First-principles data

1. monoclinic MgHgTe₂ (C2/m): PET-MAD-S 1.6 (machine-learned potential) shear modulus (Hill average) 10.69 GPa, Young's modulus (Hill average) 27.10 GPa, Poisson's ratio (Hill average) 0.268, longitudinal speed of sound in a polycrystal 2.296 km/s, transverse speed of sound in a polycrystal 1.294 km/s, elastic Debye temperature 136.1 K
2. AlN (F-43m), -1% biaxial strain in the (001) plane: r²SCAN energy relative to the unstrained cell 2.138 meV/atom, mean in-plane stress, positive in tension -3.149 GPa
3. Li2CdSiSe4 (I-42m): HSE06 formation energy -0.95 eV per atom
4. CdLaZnIn2 (I-4m2): r²SCAN volume 24.7 Å³ per atom
5. orthorhombic In₃Ga₃PAs₅ (Pmm2): PBEsol elastic Debye temperature 285.9 K
6. orthorhombic ScHf₄Ti (Amm2), biaxially strained by -2.4% in the (100) plane: PBEsol+DMFT calculated band gap 0.00 eV
7. rhombohedral TlNiF₆ (R3̄): PBEsol lowest optical phonon at the zone centre (negative if imaginary) -118.1 cm⁻¹
8. rhombohedral CuAl₄Si (R3̄m): PBEsol density of states within about 0.2 eV of the Fermi level 0.306 states/eV per atom, Drude plasma energy (mean over directions) 6.406 eV, Drude plasma energy (in the basal plane) 7.113 eV, Drude plasma energy (along c) 4.683 eV, resistivity times mean free path, ρλ (mean over directions) 11.62 10⁻¹⁶ Ω m², resistivity times mean free path, ρλ (in the basal plane) 9.806 10⁻¹⁶ Ω m²
9. monoclinic Li₆YLuAs₄ (C2/m): WC volume 17.0 Å³ per atom
10. monoclinic KInSi₂O₆ (C2/c): r²SCAN+D3(BJ) mean electron effective mass 0.45 electron masses
11. trigonal ZrTi₂S₂Se₄ (P3m1): mTASK calculated smallest direct gap 0.419 eV
12. cubic In₂AuAg (Fm3̄m), in the unit cell of Mg₂AuAg: LDA+SOC (remark: doubtful) mean Fermi velocity 9.346 10⁵ m/s
13. tetragonal FeSi₂ (P4/mmm), -2% strain applied along the [001] axis: HSEsol density of states within about 0.2 eV of the Fermi level 0.313 states/eV per atom, mean Fermi velocity 3.161 10⁵ m/s, energy relative to the unstrained cell 7.436 meV/atom, uniaxial stress, positive in tension -10.44 GPa
14. CuAu2Zn (P4/mmm): AM05 (remark: doubtful) mean Fermi velocity 9.436 10⁵ m/s
15. trigonal HgZnSe₂ (P3m1): r²SCAN0 calculated smallest direct gap 1.421 eV
16. half-Heusler HfCoBi: LDA lowest optical phonon at the zone centre (negative if imaginary) 155.1 cm⁻¹
17. tetragonal TaAs (I4₁md), +1.5% strain along the [001] axis, no transverse cell relaxation: r²SCAN+SOC energy relative to the unstrained cell 3.054 meV/atom, uniaxial stress, positive in tension 3.724 GPa
18. tetragonal Nb₂IrPt₅ (I4/mmm), -1% strain applied along the [100] axis: r²SCAN density of states within about 0.2 eV of the Fermi level 0.898 states/eV per atom, energy relative to the unstrained cell 1.625 meV/atom, uniaxial stress, positive in tension -3.438 GPa
19. wurtzite BN, biaxially strained by +1% in the (112̄0) plane: PBEsol volume 6.0 Å³ per atom [observed: unstrained BN (F-43m): volume = 5.91 Å³/atom (diffraction)]
20. stannite BeCu₂SnSe₄ (I4̄2m): r²SCAN density 5.508 g/cm³, mean distance to the nearest neighbour 2.340 Å, lattice constant a 5.524 Å, lattice constant c 11.28 Å, mean distance from the Se site to its 4 nearest neighbours 2.414 Å
21. monoclinic BaAlSiN₃ (P2₁): PET-MAD-S 1.6 (machine-learned potential) volume 12.7 Å³ per atom
22. monoclinic W₅Ta₄ (C2/m), in the unit cell of W₅Mo₄: HSE06 calculated band gap 0.00 eV
23. chalcopyrite ZnSnAs₂ (I4̄2d), -0.8% strain applied along the [001] axis: vdW-DF2 (remark: without LO-TO splitting) highest zone-center phonon frequency 199 cm⁻¹
24. Ta3Mo2WB6 (C2): PBEsol calculated band gap 0.00 eV
25. monoclinic AgAsCO (P2₁/m): LDA (remark: without LO-TO splitting) highest zone-center phonon frequency 1889 cm⁻¹
26. cubic TiTaWAl (F4̄3m): SCAN (remark: doubtful: the average over energy may be far from the value at the Fermi level itself, and can even change the other way) density of states within about 0.2 eV of the Fermi level 0.331 states/eV per atom
27. Ca3Li2Al (P4/mmm): PBEsol bulk modulus 22 GPa
28. trigonal HfSn₂S₃Se₃ (P3m1): LDA calculated band gap 0.48 eV
29. L21 Co₂MnGa, biaxially strained by +1% in the (111) plane: r²SCAN lowest optical phonon at the zone centre (negative if imaginary) 214.9 cm⁻¹
30. tetragonal BaScIn₂ (P4/mmm): PET-OMAD-S (machine-learned potential) lowest optical phonon at the zone centre (negative if imaginary) 72.42 cm⁻¹
31. tetragonal Ni₂AuGa (P4/mmm), biaxially strained by -1.2% in the (001) plane: r²SCAN density of states within about 0.2 eV of the Fermi level 0.472 states/eV per atom, mean Fermi velocity 2.034 10⁵ m/s, energy relative to the unstrained cell 2.306 meV/atom, mean in-plane stress, positive in tension -2.387 GPa
32. tetragonal NbN (I4₁md), biaxially strained by +1.2% in the (001) plane: CHGNet 0.3.0+D3(BJ) (machine-learned potential) volume 10.9 Å³ per atom [observed: unstrained NbN (Fm-3m): volume = 10.47 Å³/atom (diffraction)]